Computed values

crystal  space group  system  functional  remark  calculated band gap E$_{g}$ [eV]  expt.
HfZr$_{3}$O$_{8}$  C222  ε$_{biax}$ = +0.75% in the (001) plane  HSE  -  5.62  -
ScBN$_{2}$  P3m1  lattice parameters set to AlBN$_{2}$ values  GGA-PBEsol  -  1.43  -
Nb3Si  I-4  -2.25% biaxial strain in the (001) plane, other dimensions held  GGA-PBE  -  0.00  unstrained Nb3Si (Pm-3n): band gap = 0 eV (a metal, no gap)
KLaZr$_{2}$O$_{6}$  I$\bar{4}$2m  -  SCAN  -  4.21  -
WMoSe4  P-6m2  -1.2% biaxial strain in the (0001) plane  HSE06@PBE  -  1.36  Mo0.5W0.5Se2 (monolayer, P63/mmc): optical gap = 1.65 eV (monolayer, 12 K, photoluminescence)
Rb$_{3}$Cl$_{2}$I  P$\bar{6}$m2  -  GW (G0W0 from PBE)  -  5.73  -
Ba4Hf3ZrS12  P-1  -1% uniaxial strain along [001]  HSE06@PBE  -  2.16  -
SnPbSSe  Pmc2$_{1}$  -  rVV10  -  0.57  -
Mo$_{2}$Se$_{3}$Te  P3m1  uniaxial strain ∥ [11$\bar{2}$0]: -1%  GW (G0W0 from LDA)  doubtful  0.51  Mo2Se3Te (alloy, P63/mmc): optical gap = 1.42 eV (1 layer, photoluminescence peak)
ZrTaWC3  P-3m1  -  GGA-PBE  -  0.00  -
Li2ZrSO6  R3  -  HSE06@PBE  -  4.89  -
SrPbTi2O6  Pmm2  +4.5% shear strain between [001] and [100]  HSEsol  -  3.42  Pb0.5Sr0.5TiO3 (alloy): optical gap = 3.55 eV (film)